Ru5Rh (Pmm2) by PET-OMat-S (machine-learned potential) -> atomic volume 13.8 Å^3/atom
Na2CuSi2O6 (P21/c) by SevenNet-0 (machine-learned potential) -> E_form -2.16 eV per atom
orthorhombic tridymite (SiO2) (C2221), +4.5% uniaxial strain along [010] by GGA-PBEsol -> lowest zone-centre optic mode frequency (negative when imaginary) 55.83 cm-1, average ε_∞ 2.190, n_∞ (orientational average) 1.480; vs experiment: unstrained SiO2 (amorphous, fused quartz): refractive index = 1.46 (visible); unstrained SiO2 (phase not stated): electronic permittivity = 2.3 (square of refractive index)
TiReS3Se (P3m1), 3 GPa by PBE+D3(BJ) -> unit cell dimension a 3.253 angstrom, unit-cell edge length c 11.42 angstrom, theoretical density 6.495 g/cm3, average nearest-neighbor distance 2.409 angstrom, distance from sulfur to the closest atom in its first coordination shell 2.381 angstrom, maximum distance from S to its first-shell neighbors 2.391 angstrom
Sn3S2Se4, 2D slab by HSE -> calculated band gap 1.69 eV
rock-salt strontium sulfide by TPSS -> harmonic mean of the directional hole effective masses 0.542 m₀
BiSbSe3 (Cc), -1% biaxial strain parallel to (100) by GGA-PBE -> calculated minimum direct band gap 0.976 eV
Hf3Ir (P6_3/mmc), 5 GPa by optB88-vdW -> D(E) averaged from about 0.2 eV below to about 0.2 eV above E_F 1.085 states/eV per atom
Mn2FeNi (P4/mmm), uniaxially strained by -0.75% along [110] by GGA-PBE -> D(E) averaged from about 0.2 eV below to about 0.2 eV above E_F 0.924 states/eV per atom, spin polarization around the Fermi energy 35.67 %, maximum local spin moment 3.505 Bohr magnetons, strain energy per atom 0.518 meV atom⁻¹, tension-positive uniaxial stress -1.788 GPa
Ta2NbSe2Te4 (Cm), +0.75% uniaxial strain along [001] by optB88-vdW -> D(E) averaged from about 0.2 eV below to about 0.2 eV above E_F 0.428 states/eV per atom, strain energy per atom 0.140 meV atom⁻¹, tension-positive uniaxial stress 0.242 GPa
FeZrO3 (R3c) by HSE -> calculated band gap 3.26 eV
InAlNSb (P3m1), +1% uniaxial strain along [0001] by DFT-LDA (remark: without LO-TO splitting) -> highest phonon wavenumber at q = 0 (without LO–TO splitting) 659 cm-1
ordered Mg0.25Zn0.75O (Cm) by HSE06@PBE -> calculated band gap 3.12 eV; vs experiment: Mg0.25Zn0.75O (alloy, P63mc): band gap = 3.83 eV (film, optical absorption)
α-cristobalite germania by PBE+D3(BJ) -> calculated band gap 3.13 eV; vs experiment: GeO2 (rutile, P42/mnm): optical gap = 5.35 eV (direct-allowed transition)
Ni2Cu3Al3 (P-6m2) by EAM (force field) -> atomic volume 14.4 Å^3/atom
BePO3, sheet by GGA-PBE -> electron affinity (EA) 3.37 eV